Computed values

Within PET-MAD-S 1.6 (machine-learned potential), monoclinic ordered Ge0.375Si0.625 [Cm, #8] is found to have an E_form of 0.0 eV/atom.
Within DFT-PBEsol, orthorhombic In3N2As [Imm2, #44] ((001) plane strained biaxially by -2%) is found to have a DOS near EF (about ±0.2 eV) of 0.120 states/eV per atom, a strain energy per atom of 5.237 meV/atom and a direction-averaged in-plane stress σip (positive for tension) of -2.196 GPa.
trigonal ordered Sn0.5Ge0.5Se2 [P-3m1, #164] (-2.4% axial strain in the [0001] direction) was studied in rev-vdW-DF2, where its calculated Eg equals 0.0 eV.
As measured, unstrained CaCd2P2 (P-3m1) has a band gap of 1.58 eV (powder, photoluminescence). CaCd2P2 [P-3m1] (-1% biaxial strain in the (0001) plane) was studied in HSE06@PBE, where its calculated Eg equals 1.7 eV.
rhombohedral ordered GaP0.8As0.2 [R3m, #160] (strained +3% in shear between [0001] and [1-100]) was studied in DFT-PBE, where its mean NN distance equals 2.390 Å, its shortest bond length from P to its first coordination sphere equals 2.380 Å and its maximum first-shell bond length around phosphorus equals 2.409 Å.
monoclinic lanthanum vanadium oxide (La2V2O9) [C2/m, #12] was studied in DFT-PBEsol, where its volume equals 13 Å^3/atom.
Within PET-OMat-S+D3(BJ) (machine-learned potential), orthorhombic ordered In0.5Ga0.5N [Pmc2_1, #26] is found to have an E_form of -0.3 eV/atom.
trigonal indium gallium antimonide (InGa2Sb3) [P3m1, #156] was studied in DFT-PBE, where its E_form equals -0.1 eV/atom.